Measurements on unstrained MgO3Si (Pbca) find a volume of 10.41 Å³/atom (diffraction). high-temperature clinoenstatite (MgO₃Si) (under biaxial strain of +1.5% in the (001) plane) was studied in PET-MAD-S 1.6 (machine-learned potential), where its cell volume per atom equals 11.0 Å3/atom.

Within PBE, CO₄Si (space group C222₁) (under an applied pressure of 5 GPa) is found to have a longest C–neighbour distance in the first coordination sphere of 1.389 angstrom and a volume strain εV of -7.511 %.

When AgCs2S4Ta (Fddd) is measured, the volume is 32.40 Å³/atom (diffraction). AgCs₂S₄Ta (space group Fddd) was studied in r2SCAN, where its cell volume per atom equals 33.3 Å3/atom.

Within PBEsol, Hf₂LaRbS₆ (space group P4/mmm) is found to have a CBM effective mass of 0.24 mₑ.